Calculated properties

Crystal, Space group, System, expt., Functional, Atomic volume [A^3/atom]
La4TeS3, "R-3m, No. 166", -, -, r2SCAN, 27.6
CuIn2AsTe2, "Imm2, No. 44", -, -, r2SCAN+rVV10, 29.4
La7Ta3W4O30, "P-1, No. 2", -, -, HSE06, 13.2
Ta3Al2N, "P4132, No. 213", -, -, r2SCAN+rVV10, 14.2
half-Heusler MgNiSb, -, -, -, r2SCAN+rVV10, 18.1
Y3NTe3, "P21/c, No. 14", -, -, HSE06, 28.3
Li2ZrS3, "C2/m, No. 12", -, -, r2SCAN+rVV10, 17.8
Ca3MgGe2O8, "P21/c, No. 14", -, -, r2SCAN, 12.6
ZnInGaO4, "C2/m, No. 12", -, -, r2SCAN, 11.7
Cu2InAlTe2Se2, "C2, No. 5", -, -, r2SCAN+rVV10, 25.5
Ta2GaP, "P63/mmc, No. 194", spin polarisation off, -, r2SCAN, 16.9
CrTaO4, "Cmmm, No. 65", -, -, r2SCAN+U, 10.9
Fe8Co2Ga, "C2/m, No. 12", -, -, r2SCAN, 11.7
K2Cu2ThS4, "C2/m, No. 12", -, -, r2SCAN, 23.2
BiZr4Te3, "Pmmn, No. 59", -, -, r2SCAN, 26.8
SmCu2Ga2, "I4/mmm, No. 139", -, -, r2SCAN, 17.3
Sc6Pd7Ga16, "Fm-3m, No. 225", -, -, r2SCAN, 16.6
Ga16RhSn7O32, "Cm, No. 8", -, -, r2SCAN, 14.7
Cu2ZnGeTe2S2, "C2, No. 5", -, -, r2SCAN+rVV10, 22.3
CsZnScSe3, "Cmcm, No. 63", -, -, r2SCAN+rVV10, 27.6
Co13Au2, P-1, -, -, r2SCAN, 12.0
CaSbO3, "P21, No. 4", spin polarisation off, -, r2SCAN, 13.3
TaMoS4, Pm, -, -, r2SCAN+D4, 18.9
WRu4Ga3, "R-3m, No. 166", -, -, r2SCAN, 13.8
Zr3Ta2C5, "R-3m, No. 166", -, -, r2SCAN, 12.2
Hf4C3, R-3m, -, -, r2SCAN, 14.2
KSr2BiF8, "I4/mmm, No. 139", -, -, r2SCAN, 16.2
AgAsO3, "P-1, No. 2", -, AgAsO3 (Pca21): volume 13.57 Å³/atom (diffraction), r2SCAN, 14.6
Sm2Cu5Al5, "Pmmm, No. 47", -, -, r2SCAN, 16.4
AgCuZnGeTe4, "I-4, No. 82", -, -, r2SCAN+rVV10, 28.3
TiCrAs2, "P-3m1, No. 164", -, -, r2SCAN, 17.1
GdAg3Se3, "R-3, No. 148", -, -, r2SCAN, 24.0